PBEsol gives Zr$_4$MnPd$_3$ in #123 a volume of 17.3 Å³ per atom.
Experimentally, unstrained BaCu2S2 (Pnma) has a volume of 19.67 Å³/atom (diffraction). vdW-DF-cx predicts that beta-BaCu$_2$S$_2$ (ε_[110] = -0.75%, uniaxial) has a volume of 18.8 Å³ per atom.
PBEsol gives ordered Hf$_{0.5}$Zr$_{0.5}$Mo$_2$O$_8$ in #5 a volume of 12.8 Å³ per atom.
MACE-MPA-0+D3(BJ) (machine-learned potential) gives C4H9PO4S in Pc (+3% uniaxial strain along [001]) a volume of 11.3 Å³ per atom.
PBEsol gives Nb$_3$Si$_4$C$_7$ in #160 a volume of 11.9 Å³ per atom.
r2SCAN predicts that NbAu$_6$Ni in #123 has a volume of 16.8 Å³ per atom.
When Nb (Im-3m) is measured, the volume is 18.07 Å³/atom (diffraction). r2SCAN+rVV10 gives Nb in Im-3m a volume of 17.9 Å³ per atom.
PBEsol predicts that NiAlGe in F-43m has a volume of 14.5 Å³ per atom.
Experiment gives C22H14N2 (P21/c) a volume of 9.59 Å³/atom (293 K, diffraction). rVV10 predicts that C$_{22}$H$_{14}$N$_2$ in #14 has a volume of 9.1 Å³ per atom.
r2SCAN predicts that ordered MgPt$_2$Al$_{0.5}$Ga$_{1.5}$ in #42 has a volume of 16.7 Å³ per atom.
In experiments on IrGe (Pnma) at ambient pressure, the volume is 15.37 Å³/atom (diffraction). r2SCAN gives IrGe in #62 (pressurized to 9 GPa) a volume of 15.0 Å³ per atom.
PBEsol gives La$_4$PtO$_8$ in #65 (pressurized to 6 GPa) a volume of 13.5 Å³ per atom.
PBEsol predicts that Cs$_2$TeO$_2$F$_4$ in #139 (pressurized to 1 GPa) (remark: doubtful: two programs disagree under PBEsol) has a volume of 19.7 Å³ per atom.
r2SCAN gives MgMnMo$_2$O$_8$ in #3 ((010) biaxial strain, ε = +0.5%) a volume of 11.1 Å³ per atom.
PET-OMat-S (machine-learned potential) gives Ti2CrCN2 in Fmm2 (at 12 GPa) a volume of 9.1 Å³ per atom.
optPBE-vdW gives TaFe$_2$P$_2$ in #164 a volume of 13.5 Å³ per atom.
r2SCAN predicts that ordered Ni$_3$Sn$_{0.25}$Si$_{0.75}$ in #123 has a volume of 10.9 Å³ per atom.
r2SCAN-L predicts that V$_2$Cr$_3$ in #139 ((001) biaxial strain, ε = -3%) has a volume of 11.6 Å³ per atom.
MS-PBEl gives Lu3HfN4 in Cmmm a volume of 12.8 Å³ per atom.
PBEsol predicts that ZrMnGe in I4/mmm (+2.25% uniaxial strain along [001]) has a volume of 16.1 Å³ per atom.
LDA+U gives ScCr$_2$AlO$_6$ in #146 (ε_[0001] = -0.8%, uniaxial) a volume of 9.5 Å³ per atom.
SevenNet-0 (machine-learned potential) gives BaCu$_2$AlS$_4$ in #121 a volume of 21.5 Å³ per atom.
PET-OMAD-S (machine-learned potential) predicts that ordered In$_{0.2}$Ga$_{0.8}$N in #8 (pressurized to 1.5 GPa) has a volume of 12.0 Å³ per atom.
PET-OMAD-S (machine-learned potential) predicts that Ru2SiGe in P3m1 has a volume of 12.9 Å³ per atom.